Li2Ag4P6O18·2H2O (P-1): calculated and measured properties

Volume: calculated: DFT (r2SCAN) 11.99 Å³/atom | experiment: 11.97 Å³/atom (diffraction)